First-principles data

According to PBEsol, CdRuBa$_2$O$_6$ (Fm$\bar{3}$m) has a DOS within ~0.2 eV of E$_F$ of 0.527 states/eV per atom, an electron spin polarization in an energy window around E$_F$ of 95.72 %, an arithmetic mean of the Voigt and Reuss shear moduli of 51.60 GPa, a Hill-averaged Young's modulus of 136.9 GPa, a stiffness matrix element C11 of 216.6 GPa and a stiffness matrix element C12 of 88.68 GPa.

At the PBEsol level, lead cyanamide (P6$_3$/mmc) shows an atomic volume of 17.1 Å³/atom. Experimentally, PbCN2 (Pna21) has a volume of 15.75 Å³/atom (diffraction).

According to r2SCAN+SOC, Ru$_2$La$_2$MgLiSi$_4$ (C222) (+3% biaxial strain in the (001) plane) has an atomic volume of 19.1 Å³/atom.

According to mBEEF, NiCo$_3$ (P$\bar{6}$m2) (at 8 GPa) has a total magnetic moment per atom of 1.48 μB/atom.

At the PBEsol level, Al$_5$P$_2$AsSb$_2$ (Imm2) shows an effective mass of electrons of 0.21 m₀.

At the HSE06 level, Pd$_2$PtCoSi$_5$ (P3m1) (-3% uniaxial strain along [0001]) shows an atomic volume of 15.0 Å³/atom.

At the r2SCAN level, AuAg$_2$TlS$_2$ (C2/c) shows a theoretical energy gap of 1.11 eV.

According to r2SCAN+rVV10, PtSnSe$_4$ (C2/m) has an atomic volume of 23.8 Å³/atom.